Computed values

Cr2RbSbTe2 (space group P6_3/mmc) by r2SCAN+rVV10 → average volume per atom 27.5 Å^3/atom
CoO2Rb (space group Cmce) by r²SCAN → average volume per atom 17.1 Å^3/atom
Ca2SeI2 (space group P-3m1) by r2SCAN+rVV10 → average volume per atom 33.9 Å^3/atom
AgH2Rb (space group Immm) by r²SCAN → average volume per atom 20.5 Å^3/atom
Co3RuSb8 (space group P2/m) by r²SCAN → average volume per atom 20.5 Å^3/atom
Cr4FeGaSi2 (space group I4/mcm) by r²SCAN → average volume per atom 13.0 Å^3/atom
BiCuO2 (space group P2_1/m) by optB86b-vdW → average volume per atom 16.2 Å^3/atom
AlF6Rb2Tl (space group F-43m) by HSE → average volume per atom 17.9 Å^3/atom
AsBaFMn (space group P4/nmm) by r2SCAN+U → average volume per atom 22.4 Å^3/atom
IrLu5Sb3 (space group P6_3/mcm) by r²SCAN → average volume per atom 24.1 Å^3/atom
Mg2O3V (space group P-3m1) by r²SCAN → average volume per atom 9.5 Å^3/atom
brownmillerite-type In2O5Sr2 by r²SCAN → average volume per atom 15.6 Å^3/atom; vs measured: volume 15.46 Å³/atom (diffraction)
Hg3I2S2 (space group I2_13) by HSE06+D3 → average volume per atom 30.7 Å^3/atom
Co3Sn4Ta4 (space group P-43m), without spin polarization by r²SCAN → average volume per atom 18.3 Å^3/atom
Li10Cu2BN5 (space group P-3m1) by r²SCAN → average volume per atom 11.1 Å^3/atom
La2Nd3Ta5O20 (space group Cmc21) by r2SCAN+rVV10 → average volume per atom 13.3 Å^3/atom
HfN3Ta (space group Pnma) by r²SCAN → average volume per atom 11.4 Å^3/atom
Ba5CdGe3 (space group P6_3/mcm) by r²SCAN → average volume per atom 36.1 Å^3/atom
Ba3Cr2O8 (barium chromate(V)) (space group C2) by r2SCAN+U → average volume per atom 15.7 Å^3/atom; vs measured: Ba3Cr2O8 (R-3m): volume 15.68 Å³/atom (296 K, diffraction)
Na3SbS4 (sodium thioantimonate) (space group Cmc2_1) by GGA-PBE → average volume per atom 24.1 Å^3/atom; vs measured: Na3SbS4 (P-421c): volume 23.39 Å³/atom (diffraction)
CaF6Sr2 (space group I4/mmm) by r²SCAN → average volume per atom 15.2 Å^3/atom
CaCuSn (space group Imm2) by r²SCAN → average volume per atom 22.1 Å^3/atom
Br5RbTl4 (space group R-3m) by r2SCAN+rVV10 → average volume per atom 31.3 Å^3/atom
LiOs2W (space group Fm-3m) by r²SCAN → average volume per atom 13.8 Å^3/atom
AlKS2 (space group I4/mcm) by r2SCAN+rVV10 → average volume per atom 22.5 Å^3/atom
Ca2Na3O8Ti3 (space group R-3m) by r²SCAN → average volume per atom 11.6 Å^3/atom
Bi5TiTm3 (space group P6_3/mcm) by r2SCAN+rVV10 → average volume per atom 26.2 Å^3/atom
Ba3Bi4Na4 (space group Immm) by r2SCAN+rVV10 → average volume per atom 34.3 Å^3/atom
Au9K2Rb2 (space group R-3m) by r²SCAN → average volume per atom 25.8 Å^3/atom
Be3TiV (space group P4/mmm) by r²SCAN → average volume per atom 10.9 Å^3/atom
defect chalcopyrite HgGa2Te4 (space group I-4) by HSEsol → average volume per atom 31.3 Å^3/atom
PbF4 (lead tetrafluoride) (space group I4/mmm) by r2SCAN+rVV10 → average volume per atom 14.2 Å^3/atom; vs measured: volume 14.48 Å³/atom (diffraction)